{"compound": "Sn2CGe", "space_group": "P-4m2", "method": "DFT (PBEsol)", "min. optical phonon freq. at Γ (imag. as negative) [1/cm]": 71.54}
{"compound": "sodium telluride Na₂Te₃", "space_group": "No. 64", "method": "PBE+D3(BJ)", "min. optical phonon freq. at Γ (imag. as negative) [1/cm]": -35.50}
{"compound": "AsCs₂NbP", "space_group": "No. 71", "method": "SevenNet-l3i5 (machine-learned potential)", "remark": "doubtful: it relaxed to a cell whose proportions differ from the given one's by over 8%", "min. optical phonon freq. at Γ (imag. as negative) [1/cm]": -46.98}
{"compound": "zirconium niobium nitride ZrNbN₂", "space_group": "No. 123", "method": "PET-OMat-S (machine-learned potential)", "min. optical phonon freq. at Γ (imag. as negative) [1/cm]": 47.35}
{"compound": "2H-Si₀.₅Ge₀.₅", "method": "DFT (PBE)", "min. optical phonon freq. at Γ (imag. as negative) [1/cm]": 67.44}
{"compound": "GaAlAsSb", "space_group": "R3m", "method": "DFT-LDA", "min. optical phonon freq. at Γ (imag. as negative) [1/cm]": 53.91}
{"compound": "PbGeC2", "space_group": "P-4m2", "system": "+2% uniaxial strain along [110]", "method": "PET-OMat-S (machine-learned potential)", "min. optical phonon freq. at Γ (imag. as negative) [1/cm]": 131.9}
{"compound": "Mg2Cd2S3Se", "space_group": "Cmmm", "system": "+2% biaxial strain in the (010) plane", "method": "DFT (PBE)", "remark": "doubtful", "min. optical phonon freq. at Γ (imag. as negative) [1/cm]": -84.26}
{"compound": "2H-carborundum", "system": "at 10 GPa", "method": "DFT (PBEsol)", "min. optical phonon freq. at Γ (imag. as negative) [1/cm]": 251.4, "mean electronic dielectric constant ε∞": 7.026, "expt.": "SiC (P63mc) at ambient pressure: electronic permittivity 6.51 (in the basal plane, long-wavelength limit of Cauchy fit to measured indices)"}
{"compound": "perovskite-type RbNbO3", "space_group": "Amm2", "system": "-1.2% uniaxial strain along [001]", "method": "DFT (PBEsol)", "min. optical phonon freq. at Γ (imag. as negative) [1/cm]": -101.5, "mean electronic dielectric constant ε∞": 5.535, "static refractive index n(0) averaged over directions": 2.353}
{"compound": "GeSSe", "space_group": "No. 156", "method": "PET-OMat-S+D3(BJ) (machine-learned potential)", "min. optical phonon freq. at Γ (imag. as negative) [1/cm]": 136.8}
{"compound": "TaO2F", "space_group": "P4/mmm", "system": "-1.2% uniaxial strain along [001]", "method": "DFT (PBE)", "min. optical phonon freq. at Γ (imag. as negative) [1/cm]": -137.5}
{"compound": "calcium zinc oxide CaZn₅O₆", "space_group": "No. 115", "method": "rigid-ion Morse (force field)", "min. optical phonon freq. at Γ (imag. as negative) [1/cm]": 40.19}
{"compound": "monoclinic indium(II) selenide", "method": "PET-OMat-S+D3(BJ) (machine-learned potential)", "min. optical phonon freq. at Γ (imag. as negative) [1/cm]": 39.72}
{"compound": "Ga2Al5BN8", "space_group": "P3m1", "method": "MACE-MPA-0 (machine-learned potential)", "min. optical phonon freq. at Γ (imag. as negative) [1/cm]": 45.38}
{"compound": "B6O", "space_group": "R-3m", "method": "DFT (PBEsol)", "min. optical phonon freq. at Γ (imag. as negative) [1/cm]": 370.7, "mean electronic dielectric constant ε∞": 5.826, "static refractive index n(0) averaged over directions": 2.414}